Calculated properties

At the HSE level, Cu2HgTiS4 (I-42m) (+0.75% uniaxial strain along [100]) shows a lattice parameter c of 10.70 Å, a crystal density of 5.120 g/cm3, an avg. NN distance rNN of 2.324 Å, a shortest Hg–neighbor distance in the first coordination shell of 2.556 Å, a d_max from Hg to its first coordination shell of 2.556 Å and a ⟨ε⊥⟩ of -0.323 %.

At the HSE06+D3 level, cyclohexasulfur (sulfur) (-2.25% biaxial strain parallel to (11-20)) (remark: doubtful: two programs disagree under rev-vdW-DF2) shows a lattice parameter c of 4.430 Å. Measurements on unstrained S (rhombohedral S6, R-3) find a = 10.818, c = 4.28 Å (hexagonal axes).

According to HSE, SrCrO2 (P4/mmm, tetragonal) (+2% biaxial strain parallel to (100)) has a lattice parameter c of 3.501 Å, a crystal density of 5.046 g/cm3, an avg. NN distance rNN of 2.160 Å, a shortest Cr–neighbor distance in the first coordination shell of 1.980 Å, a d_max from Cr to its first coordination shell of 2.037 Å and an ε⊥ (normal to the (100) plane) of -0.811 %.

According to r²SCAN, C4H7I2NS2 (Cc) (+2.4% uniaxial strain along [010]) (remark: doubtful: two programs disagree under PBEsol) has a lattice parameter c of 12.84 Å. Experiment gives C4H7I2NS2 (Cc) a = 16.121, b = 5.95, c = 13.105 Å (293 K, X-ray diffraction, on the paper's own axes).

According to r²SCAN, BaGaGeF (P4/nmm, tetragonal) (remark: doubtful) has a lattice parameter c of 9.758 Å.

At the r2SCAN+rVV10 level, H4PbNCl3 (R3, rhombohedral) (remark: doubtful: two programs disagree under rev-vdW-DF2) shows a lattice parameter c of 10.69 Å.

According to HSE, Ga2Se3 (P61) (-0.5% biaxial strain in the (10-10) plane) has a lattice parameter c of 18.99 Å, a crystal density of 4.933 g/cm3, an avg. NN distance rNN of 2.380 Å, a shortest Se–neighbor distance in the first coordination shell of 2.335 Å, a d_max from Se to its first coordination shell of 2.474 Å and an ε⊥ (normal to the (10-10) plane) of 0.281 %.

According to GGA-PBEsol, PrAgAl3 (I4mm, tetragonal) (remark: doubtful) has a lattice parameter c of 11.06 Å.

According to GGA-PBEsol, NbWFe2Co8 (P-4m2, tetragonal) (+2.25% biaxial strain parallel to (100)) has a lattice parameter c of 13.29 Å, a crystal density of 10.17 g/cm3, an avg. NN distance rNN of 2.404 Å, a shortest Co–neighbor distance in the first coordination shell of 2.222 Å, a d_max from Co to its first coordination shell of 2.396 Å and an ε⊥ (normal to the (100) plane) of -1.774 %.

At the GGA-PBEsol level, RbAmO2F2 (R-3m, rhombohedral) (+1.5% biaxial strain parallel to (11-20)) shows a lattice parameter c of 20.08 Å, a crystal density of 6.362 g/cm3, an avg. NN distance rNN of 2.208 Å, a shortest Rb–neighbor distance in the first coordination shell of 2.873 Å, a d_max from Rb to its first coordination shell of 3.104 Å and an ε⊥ (normal to the (11-20) plane) of -1.219 %.

At the r²SCAN level, CaNi3Si2 (P6/mmm) (+2% biaxial strain in the (10-10) plane) shows a lattice parameter c of 3.642 Å, a crystal density of 5.332 g/cm3, an avg. NN distance rNN of 2.448 Å, a shortest Ni–neighbor distance in the first coordination shell of 2.328 Å, a d_max from Ni to its first coordination shell of 2.641 Å and an ε⊥ (normal to the (10-10) plane) of -1.670 %.

At the GGA-PBEsol level, Pd2Ga (I4/mcm, tetragonal) (remark: doubtful) shows a lattice parameter c of 5.260 Å.